First-principles data

Compound  Space group  System  experiment  Functional  Remark  Result
CsMnFeTe3  C2221  -  -  r²SCAN+rVV10  -  theoretical density 5.08 g cm⁻³; cohesive energy 3.42 eV per atom
Au3AlCl6  C2/m  -  -  HSE06 hybrid DFT  -  calculated band gap 3.12 eV
GaHTe2  Cc  -  -  HSEsol  -  cell volume per atom 26.5 Å³/atom
GaAsTe  Pmc21  -  -  rev-vdW-DF2  -  theoretical density 5.11 g cm⁻³; decomposition energy ΔE_d (compound minus competing phases) 35 meV atom⁻¹
Zr2N  P42/mnm  -  -  r2SCAN meta-GGA  -  cell volume per atom 16.1 Å³/atom
LiMg2AlO4  I4/mmm  -  -  r2SCAN meta-GGA  -  theoretical density 3.54 g cm⁻³; cohesive energy 5.42 eV per atom
CaH(NH2)  Pnma  -  -  r2SCAN meta-GGA  -  heat of formation -0.65 eV per atom
elpasolite Cs2NaYBr6  -  -  volume = 36.12 Å³/atom (diffraction)  DFT (PBE)  -  cell volume per atom 38.0 Å³/atom
LiGe  P4/mmm  -  LiGe (I41/a): volume = 17.23 Å³/atom (293 K, diffraction)  r2SCAN meta-GGA  -  cell volume per atom 15.5 Å³/atom
TaNiAl  F-43m  -  -  DFT (PBE)  -  magnetization M 0.00 μB/atom
Gd2YH4  R-3m  -  -  r2SCAN meta-GGA  -  magnetization M 0.00 μB/atom
Li2Mn3CuP3  P4/nmm  -  -  r2SCAN meta-GGA  -  heat of formation -0.63 eV per atom
Zn3PtS4  Pm-3m  -  -  r2SCAN meta-GGA  -  shear modulus μ 57 GPa; Young's modulus E 147 GPa
RhSbAs  Pmn21  -  RhSbAs (P21/c): band gap = 0.4 eV (ceramic, 300 to 500 K, approximate thermal gap, sintered sample, resistivity vs temperature)  r²SCAN+rVV10  -  calculated band gap 0.00 eV
Rb3Lu2CrO6  C2/m  -  -  r2SCAN meta-GGA  the magnetic order is undecided  maximum local moment m_max 2.53 μ_B; net magnetization 0.19 T; min(E_non-FM) − E_FM 0.0 meV per magnetic atom
lithium calcium silicate (Li2CaSiO4)  I-42m  gap: HSE06  -  the Bethe-Salpeter equation (on r²SCAN's bands)  -  S_1 exciton binding energy (BSE) 1.106 eV; energy of the first bright exciton relative to the lowest singlet exciton 119 meV; total oscillator strength of the lowest bright exciton 1.07 per nm³; polarization-maximized oscillator strength of the lowest bright excitonic transition 1.6 per nm³; singlet–triplet energy gap ΔE_ST 252.2 meV
YCo2Ga3  P6/mmm  -  -  r2SCAN meta-GGA  -  calculated band gap 0.00 eV
titanyl chloride (TiOCl2)  Imm2  -  -  r²SCAN+rVV10  -  heat of formation -2.36 eV per atom
MnB2O4  I-4  -  -  r²SCAN+U, quasi-harmonic to first order  -  r2SCAN+U mean linear CTE at 300 K 4.7 ppm/K; average linear CTE (300–1000 K, r2SCAN+U) 6.8 ppm/K; average Grüneisen parameter at 300 K (r2SCAN+U) 0.95
Sr3Mg2Cu2P4  P-3m1  -  -  r2SCAN meta-GGA  -  magnetization M 0.00 μB/atom
Y3Ni2Ge3Si  P-62m  -  -  r2SCAN meta-GGA  -  cell volume per atom 19.1 Å³/atom
Na2PtH4  I4/mmm  -  -  r²SCANh  -  magnetization M 0.00 μB/atom
AcMoO3  R-3c  -  -  r²SCAN linear response, mean field  -  molecular-field Néel point from a linear-response calculation 941 K
NaMn2AsS  P4mm  -  -  r2SCAN meta-GGA  -  magnetization M 0.00 μB/atom
NaBeN  Cmce  -  -  a learned potential, on a structure that the potential relaxed and DFT didn't  -  V_MLIP (MLIP-relaxed geometry, not DFT-relaxed) 10.76 Å³/atom; energy of formation ΔE_f from a machine-learned interatomic potential at the geometry optimized with that potential rather than DFT -0.713 eV per atom; machine-learned force field energy above the hull of competing phases (MLFF-optimised geometry, not optimised by DFT) -27 meV atom⁻¹
Na7Sb6S13  R-3  -  -  r2SCAN meta-GGA  -  cell volume per atom 23.0 Å³/atom
K2NaCuH6  I4/mmm  -  -  AFQMC on cohesion (with the RPA's size correction)  -  cohesive energy from auxiliary-field quantum Monte Carlo 2.10 eV per atom; fraction of the cohesive energy due to electron correlation 39 %
Li6BeMoO6F2  Fm-3m  -  -  r2SCAN meta-GGA  -  theoretical density 3.82 g cm⁻³; decomposition energy ΔE_d (compound minus competing phases) 176 meV atom⁻¹; cohesive energy 4.77 eV per atom
Eu2ZnO2Cl4  P-4m2  -  -  the Hubbard-I limit (on PBEsol, with multiplets scaled to measurement)  -  E_CT (VB → 4f) 3.02 eV; lanthanide valence in the Hubbard-I approximation 3
PCl5  Pbcm  -  -  r²SCAN+D4  -  cell volume per atom 26.8 Å³/atom
YZnSi  P-6m2  -  -  r2SCAN meta-GGA  -  cell volume per atom 19.6 Å³/atom
Pd4Zn3Al  P4/mmm  -  -  r2SCAN meta-GGA  -  magnetization M 0.00 μB/atom